Volume: calculated and measured

TlTeF5 (Pnma): calculated: DFT-r2SCAN 17.57 Å³/atom; r2SCAN+rVV10 16.66 Å³/atom | expt.: 17.93 Å³/atom (diffraction)
C26H16O2 (P21/c): calculated: r2SCAN+D4 9.661 Å³/atom; r2SCAN+D3(BJ) 9.58 Å³/atom; PET-OMat-S+D3(BJ) (machine-learned potential) 9.774 Å³/atom; r2SCAN+D3(BJ)-ATM 9.713 Å³/atom; HSE06+D3 9.886 Å³/atom | expt.: 10.26 Å³/atom (296 K, diffraction)
Na2Cu4S3 (C2/m): calculated: DFT-r2SCAN 16.33 Å³/atom; DFT-HSE06 16.78 Å³/atom; DFT-PBE 16.88 Å³/atom; DFT-PBEsol 16.03 Å³/atom; SevenNet-0 (machine-learned potential) 16.69 Å³/atom | expt.: 16.50 Å³/atom (diffraction)
C6H5N2O6Rb (P21/c): calculated: r2SCAN+rVV10 10.59 Å³/atom | expt.: 11.29 Å³/atom (293 K, diffraction)